First-principles data

According to SevenNet-l3i5 (machine-learned potential), the (100) surface of ZnNi8Co2 [C2/m] (12.2 Å thick film) has a surface energy of 2.5 J/m².
According to HSE, ordered Mg0.5Zn1.5GaPN4 [P1] has a hole mass (harmonic mean over directions) of 1.046 m_e, a shear modulus (Hill average) of 105.4 GPa, a Young's modulus (Hill average) of 267.1 GPa, an energy of mixing from Mg2GaPN4 and Zn2GaPN4 in the Pmn21 structure of -2.213 meV/atom, a Poisson's ratio (Hill average) of 0.267 and a longitudinal speed of sound in a polycrystal of 8.006 km/s.
At the r²SCAN level, P substituting for N (site 4 of 5) in ordered Sc0.6Ga0.2Al0.2N [R3m] (1/20 substitution) shows a lattice constant a of 3.139 Å, a lattice constant c of 37.93 Å, a mean distance from the doped site to its 6 nearest neighbours of 2.350 Å and a change in volume per atom of 3.625 %.
According to LDA, K substituting for Sr (3-fold site) in Sr7H12Cl2 [P-6] (1 in 14) (remark: doubtful: it includes the strain energy of another functional's geometry) has a substitution energy of 3.5 eV.
According to r2SCAN+D3(BJ), ZIS (ZnIn2S4) [R3m] has a lattice constant a of 3.873 Å, a lattice constant c of 73.27 Å, a density of 4.429 g/cm³, a mean distance to the nearest neighbour of 2.436 Å and a mean spacing of the layers of 12.21 Å. When it is measured, a = 3.87, c = 74.15 Å (diffraction). When ZnIn2S4 ((III)a layered polytype, R3m) is measured, the density is 4.42 g/cm³.
At the HSE level, AuInSSe [Cm] (remark: doubtful: this method may have relaxed the cell to another structure than the given one) shows a volume of 28 Å³ per atom.
According to r2SCAN+SOC, a neutral Pt vacancy in CaLaPt4 [F-43m] (24-atom cell, from the pure elements) has a formation energy of 2.5 eV.
At the GGA-PBEsol level, a neutral As-on-Sb antisite in InGa3As2Sb2 [Cmm2] (32-atom cell, from the pure elements) shows a formation energy of -0.4 eV.
At the LDA level, bismuth oxyselenide (Bi2O2Se) [C2/c] shows a calculated band gap of 0.7 eV.
According to optPBE-vdW, Ga substituting for Al (next to 9 Al and 3 Cr) in Cr5Al8 [R3m] (1 in 16) (remark: doubtful: it includes the strain energy of another functional's geometry) has a substitution energy of 0.4 eV.
According to HSE, Rh substituting for vanadium in B2 RuV [Pm-3m] (1/16 substitution) has a density of states within about 0.4 eV of the Fermi level of 0.656 states/eV per atom.
At the r²SCAN level, FeNa4O3 [Cc] shows a largest spin moment on one atom of 3.312 μB.
According to HSE06+D3(BJ), Sc substituting for Ta (site 1 of 2) in 4Hb-tantalum diselenide (1/16 substitution) (remark: doubtful: the cells may differ in a second way, such as a distortion that only some of them made, so their differences needn't come from the stated change) has a density of states within about 0.4 eV of the Fermi level of 0.360 states/eV per atom.
According to r²SCAN, a neutral vacancy on the Ge sublattice in AlAgGeS4 [I-4] (35-atom supercell, elemental reference states) has a formation energy of 3.4 eV.
At the r²SCAN level, neutral antisite C on the Ni sublattice in nickel carbide (Ni3C) [P6_322] (Ni-rich environment, 24 atoms per supercell) shows a formation energy of 3.0 eV.
According to rVV10, a neutral P vacancy (site 3 of 3) in AsP3 [R3m] (64-atom cell, As-rich) (remark: doubtful) has a formation energy of 1.1 eV.
According to GGA-PBEsol, the (110) surface of InAg2Zr [P4mm] (9.0 Å thick film) has a density of states within about 0.2 eV of the Fermi level of 0.777 states/eV per atom.
According to r2SCAN+D3(BJ), a neutral vacancy on the Br sublattice in AgLaFr2Br6 [Fm-3m] (supercell size: 40 atoms) has a net spin moment of the cell of 1 μB and a largest spin moment on one atom of 0.324 μB.
According to r²SCAN, a (110)-oriented film of Au3Hf2 (ca. 7 Å thick) has a density of states within about 0.2 eV of the Fermi level of 0.760 states/eV per atom.
According to WC, the (100) surface of Sn6InRh4 [I-42m] (10.3 Å thick film) has a work function of 4.5 eV.
At the BLYP level, a (100)-oriented film of Ca4GeS5 (thickness: approx. 9 Å, indexing: ordered cell, substitution: Zn for outermost Ca) shows an electron affinity of 3.0 eV.
At the DD-r2SCANH level, magnesium orthogermanate (Mg2GeO4) [Fd-3m] shows a calculated band gap of 6.8 eV. As measured, Mg2GeO4 (spinel, Fd-3m) has an optical gap of 5.1 eV (film, spectroscopic ellipsometry).
According to r²SCAN, Bi substituting for S (next to 3 Ti) in a sheet of Sn2Ti2ZrS10 (1/30 substitution) has a lattice constant a of 3.589 Å, a lattice constant b of 31.57 Å, a height between the outermost atoms of 3.682 Å and a change in area per atom of 0.964 %.
According to HSE, PdMgF6 [R-3] has a calculated band gap of 4.2 eV.